## Ge₂LaMn₂N (space group #65)
r2SCAN results
formation energy per atom: -0.7 eV/atom

## Al₃B₂P₃Sb₂ (space group #160)
PBEsol results
formation energy per atom: 0.0 eV/atom

## C15 Co₂Ta (space group #227)
r2SCAN results
formation energy per atom: -0.1 eV/atom

## Ag₂CdS₂Se₂Si (space group #42)
BEEF-vdW results
formation energy per atom: -0.4 eV/atom

## Ag₂AsBaCaP (space group #12)
MACE-MPA-0 (machine-learned potential) results
formation energy per atom: -0.8 eV/atom

## INaO₃ (space group #160)
SevenNet-0+D3(BJ) (machine-learned potential) results
formation energy per atom: -1.0 eV/atom
observed: INaO3 (Pnma): formation enthalpy -481.8 kJ/mol (298.15 K, National Bureau of Standards evaluation of thermochemical measurements)

## CdO₄Y₂ (space group #63)
r2SCAN+D3(BJ) results
formation energy per atom: -3.0 eV/atom

## O₃Si₂ (space group #14)
r2SCAN results
formation energy per atom: -2.2 eV/atom

## KBaI3 (space group Cmcm)
PET-OMat-S (machine-learned potential) results
formation energy per atom: -1.8 eV/atom

## C₂NTaZr₂ (space group #139)
HSE06 results
formation energy per atom: -1.1 eV/atom

## LaO₄Sb (space group #88)
WC results
remark: doubtful: it includes the strain energy of another functional's geometry
formation energy per atom: -2.4 eV/atom

## Ba2CrTaSO5 (space group I4mm)
LAK results
remark: not the ground state; doubtful: it includes the strain energy of another functional's geometry
formation energy per atom: -2.8 eV/atom

## Cd₂MgSSe₂ (space group #36)
SOGGA11 results
formation energy per atom: -0.8 eV/atom

## MnRhTe (space group #216)
r2SCAN results
formation energy per atom: -0.5 eV/atom

## CdCu₆In (space group #187)
HSE06 results
formation energy per atom: 0.0 eV/atom

## O₆SrTe₂ (space group #146)
LDA results
formation energy per atom: -1.8 eV/atom